Simulation summary

[PBEsol+SOC] LiMgPdSn-type VFeCoSi: magnetization M = 0.5 μB per atom; vs lab value: VFeCoSi (alloy, Fm-3m): saturation moment per atom 0.525 μB (film, 10 K, saturation magnetisation)